hexagonal MoN₂Nb (P-6m2, no. 187) by SevenNet-l3i5 (machine-learned potential) => single-crystal elastic constant C44 93.93 GPa, ν (Hill average) 0.380, longitudinal sound speed in the polycrystalline material 7.129 km/s, transverse acoustic velocity v_T in polycrystalline form 3.142 km/s, elastic-constant Debye temperature T_D 481.2 K
monoclinic Nb₂Se₆Ta (C2/m, no. 12) by PBE+D3(BJ) => formation energy -0.83 eV/atom
monoclinic PdS₃Se₃Ta₂ (Cm, no. 8), sheet, number of layers: 2 by PBE+D3(BJ) => cleaving energy 0.55 J/m²
trigonal RuSiW (P31m, no. 157) by DFT (PBEsol) (remark: doubtful: the average over energy may be far from the value at the Fermi level itself, and can even change the other way) => electronic DOS in a window of about ±0.4 eV centered on the Fermi energy 0.834 states/eV per atom
rhombohedral AlCTaTi(11-20) surface (R3m, no. 160), t_film = 4.6 Å by DFT (PBE) => mean distance to the closest neighbouring atom 2.243 Å, z_max − z_min of the slab's atomic positions 3.067 Å, min. internuclear distance 2.012 Å
WMo5 (P2/m) by DFT (PBE) => theoretical E_gap 0.00 eV
LiF (Fm-3m), (110) surface, 10.1 Å film by PBE+D3(BJ) => theoretical E_gap 6.05 eV; vs experiment: bulk LiF (NaCl structure, Fm-3m): band gap 13.6 eV
rhombohedral CdS₃Te₂Zn₄ (R3m, no. 160) by PET-MAD-S 1.6 (machine-learned potential) => mean atomic volume 24.2 Å^3/atom
GaAl3Sb4 (Pm) by r2SCAN meta-GGA => G_H 32.37 GPa, VRH Young's modulus 81.27 GPa, ν (Hill average) 0.255, Vickers hardness (empirical model) 4.888 GPa, longitudinal sound speed in the polycrystalline material 4.675 km/s, transverse acoustic velocity v_T in polycrystalline form 2.681 km/s
InGaAsSb (P3m1), (11-20) surface, 4.3 Å film by r2SCAN meta-GGA (remark: doubtful: it includes the strain energy of another functional's geometry) => E_surf 0.31 J/m²
HfSiC2 (P3m1), (11-20) surface, 8.4 Å film by r2SCAN meta-GGA => E_surf 1.52 J/m²
CaMgScGe2 (Cmmm) by PET-OMat-S (machine-learned potential) => G_H 45.29 GPa, VRH Young's modulus 108.6 GPa, maximum zone-centre phonon frequency ω_max of the modelled cell 267.3 cm⁻¹
BeZnGe2As2P2 (C2) by DFT (PBEsol) => average bond length from Zn to its 4 closest atoms 2.372 Å, average bond length from Be to its 4 closest atoms 2.220 Å
tetragonal Al (I4/mmm, no. 139), substitutional Fe impurity (Fe_Al), 1/36 substitution by r2SCAN meta-GGA => a 2.810 Å, length of lattice vector c 3.982 Å, average distance from the impurity site to the 12 nearest atoms 2.749 Å, change in average atomic volume -1.220 %
rhombohedral InSbTe₃ (R3m, no. 160), sheet, number of layers: 3 by PBE+D3(BJ) => mean distance to the closest neighbouring atom 2.972 Å, vertical distance between the top and bottom atoms 26.72 Å, mean layer spacing 9.815 Å
InGaTe2 (R-3m), (11-20) surface, 4.2 Å film by DFT (PBEsol) => E_surf 0.21 J/m²
monoclinic Al₄Li₅ (C2/m, no. 12), Ge-on-Al substitution (Ge_Al) (next to 3 Al and 11 Li), 1/32 substitution by DFT-LDA => electronic DOS in a window of about ±0.4 eV centered on the Fermi energy 0.161 states/eV per atom
orthorhombic Au₃K₂(100) surface (Immm, no. 71), t_film = 7.3 Å by DFT (PBEsol) (remark: doubtful) => electronic DOS in a window of about ±0.2 eV centered on the Fermi energy 0.358 states/eV per atom
cubic GaP(110) surface, t_film = 5.8 Å by PBE0@PBE => E_vac − E_VBM 6.19 eV; vs experiment: ionisation energy 6.01 eV ((110) face)
rhombohedral CTa₂(10-11) surface (R-3m, no. 166), t_film = 13.2 Å by DFT (PBEsol) (remark: doubtful: the cells may differ in a second way, such as a distortion that only some of them made, so their differences needn't come from the stated change) => mean distance to the closest neighbouring atom 2.130 Å, z_max − z_min of the slab's atomic positions 10.64 Å, min. internuclear distance 2.111 Å
wurtzite InN(11-20) surface (P6₃mc, no. 186), t_film = 3.5 Å by DFT (PBEsol) => E_vac − E_VBM 5.54 eV
monoclinic GeN₄Si₂ (Pm, no. 6) by DFT (PBE) => mean atomic volume 11.3 Å^3/atom
tetragonal Ba₃O₇Zr₂ (I4/mmm, no. 139), P-on-O substitution (P_O) (site 3 of 3), 1/14 substitution by PBE0 => theoretical largest eigenvalue gap in the neighborhood of the Fermi level 1.959 eV, theoretical energy of the lowest unoccupied state relative to the highest occupied state 0.000 eV, net spin magnetic moment per cell 1 μB, largest single-site spin moment (m_max) 0.383 μB
C15 Bi₂K, neutral Bi self-interstitial (Biᵢ), 24 atoms per supercell by DFT (PBE) => largest host-atom relaxation distance 0.885 Å